Simulation summary

formula, space group, case, theory, remark, result, measured
BaSm₂Te₄, Pnma, -, r²SCAN, 4f levels left out, calculated Eg (direct) 1.12 eV, -
Sr3Ir2O9, R-3c, -, HSE06, -, maximum local magnetic moment 1.03 Bohr magnetons; spontaneous magnetization 0.00 T; ferromagnetic stabilization energy relative to the lowest competing magnetic order -43 meV per magnetic atom, -
LuTa₃O₉, P2₁/m, -, HSE06, -, calculated bandgap 4.96 eV, -
B2 ScAg, -, -, r²SCAN, -, volume per atom 19.9 Å3/atom, volume = 19.86 Å³/atom (diffraction)
(0001)-oriented Y₃Tl surface, P6₃/mmc, -, r²SCAN, -, specific surface energy 0.96 J/m^2, -
Mn5Rh6Al, Cmmm, -, r²SCAN, -, calculated density 9.18 g/cm3; signed distance to the hull of all other phases (positive above) -2 meV per atom; atomisation energy per atom 4.93 eV atom⁻¹; density of states at the Fermi level 0.49 per eV per atom, -
Cd₂Sn₂AsP₃, C2, -, HSE06, -, calculated Eg (direct) 0.91 eV; calculated band gap with SOC 0.88 eV, -
(103)-oriented SrCeIr₄Ge₄ surface, P4/mmm, -, r²SCAN, -, vacuum work function 3.94 eV, -
(100)-oriented GeSi₁₅F₆₄ surface, P4̄3m, -, r²SCAN, -, specific surface energy 0.06 J/m^2, -
rubidium platinocyanide (Rb₂Pt(CN)₄), Imma, -, "the study of doping limits (r2SCAN+rVV10, against HSE06's band edges)", -, EF − EV at the p-type doping limit 2.92 eV, -
Sr23CdNi24O72, Cm, -, r2SCAN+U, -, calculated density 5.41 g/cm3; signed distance to the hull of all other phases (positive above) 9 meV per atom, -
Ba₂AlSi, Amm2, -, r²SCAN, -, calculated density 3.94 g/cm3; signed distance to the hull of all other phases (positive above) 34 meV per atom; atomisation energy per atom 3.48 eV atom⁻¹; density of states at the Fermi level 0.36 per eV per atom, -
K₄Hf₅O₁₂, P3̄m1, -, r²SCAN, -, volume per atom 14.3 Å3/atom, -
NaLi₃SiO₄, I4/m, -, r²SCAN, -, ε_elec from r2SCAN 2.51, -
Y₃Cu₂, Cmmm, -, r²SCAN, -, calculated density 5.41 g/cm3; signed distance to the hull of all other phases (positive above) 35 meV per atom; atomisation energy per atom 4.20 eV atom⁻¹; density of states at the Fermi level 0.82 per eV per atom, -
Ti5TaC5, C2/m, (101) surface, r²SCAN, -, specific surface energy 1.92 J/m^2, -
Bi₃AsS₆, P2₁/m, -, HSE06, -, calculated bandgap 1.05 eV, -
chalcopyrite CuGaSe2, I-42d, -, "derived from HSE06, and from the study of doping limits (r2SCAN, against HSE06's band edges)", -, Fermi energy range ΔEF between the two doping limits 1.23 eV, -
Co₃PbSn₅, C2/m, -, r²SCAN, -, calculated density 8.21 g/cm3; atomisation energy per atom 3.58 eV atom⁻¹; density of states at the Fermi level 0.18 per eV per atom, -
CaTiAsTe, R3m, -, r²SCAN, -, volume per atom 24.1 Å3/atom, -
(112̄1)-oriented ZrCoSn surface, P6̄2m, -, r²SCAN, "on the ZrCo side of (11−21), with the saddle 0.41 eV below the gas", r2SCAN NH₃(g) dissociative chemisorption barrier 0.00 eV, -
Mg₃Rh₃Ga, I4mm, -, LDA, -, volume per atom 14.7 Å3/atom, -
Pd4SiAs, Pnma, -, HSE06, -, calculated bandgap 0.00 eV, -
SrZrSi₂O₇, P2₁/c, -, PBE0, -, volume per atom 13.4 Å3/atom, "volume = 13.28 Å³/atom (295 K, diffraction)"